Sn$_{3}$N$_{4}$ (P31c, #159)
functional: r²SCAN
computed direct gap E$_{g}$,dir: 0.714 eV
observed: Sn3N4 (Fd-3m): band gap 1.6 eV (powder, soft X-ray absorption and emission spectroscopy)

HfTiNi2Sn2 (Pmn21), +1.5% biaxial strain in the (100) plane
functional: r²SCAN
computed direct gap E$_{g}$,dir: 0.407 eV

In$_{5}$As$_{4}$Sb (I$\bar{4}$m2, #119), +0.75% shear deformation between [100] and [001]
functional: HSE06
computed direct gap E$_{g}$,dir: 0.293 eV

fluorite TiO2 (Fm-3m)
functional: GW (G0W0 from PBE)
computed direct gap E$_{g}$,dir: 2.881 eV
observed: TiO2 (anatase, I41/amd): smallest direct gap 3.5 eV

Zn2SSe (P-4m2)
functional: GGA-PBE
computed direct gap E$_{g}$,dir: 1.475 eV

wurtzite GaN, (0001) in-plane biaxial strain of +1.5%, no out-of-plane cell relaxation
functional: GW (G0W0 from PBE)
computed direct gap E$_{g}$,dir: 2.539 eV
observed: unstrained GaN (hexagonal, P63mc): band gap 3.4 eV

ReVS4, freestanding sheet
functional: HSE06
computed direct gap E$_{g}$,dir: 1.867 eV

NaLi$_{4}$F$_{5}$ (I4/mmm, #139), at the lattice parameters of Li$_{4}$AgF$_{5}$
functional: HSE06
computed direct gap E$_{g}$,dir: 9.092 eV

TiHfS$_{4}$ (P$\bar{3}$m1, #164)
functional: optB88-vdW
computed direct gap E$_{g}$,dir: 0.476 eV

LaKO$_{2}$ (R$\bar{3}$m, #166)
functional: GGA-PBE
computed direct gap E$_{g}$,dir: 3.838 eV

Sn4S5Se3, sheet
functional: WC
computed direct gap E$_{g}$,dir: 1.008 eV

TiZrO$_{4}$ (Pmma, #51), (001)-plane biaxial strain: -3%
functional: HSE06
computed direct gap E$_{g}$,dir: 4.026 eV
observed: unstrained TiZrO4 (alloy, Pbcn): band gap 3.65 eV (diffuse reflectance at room temperature)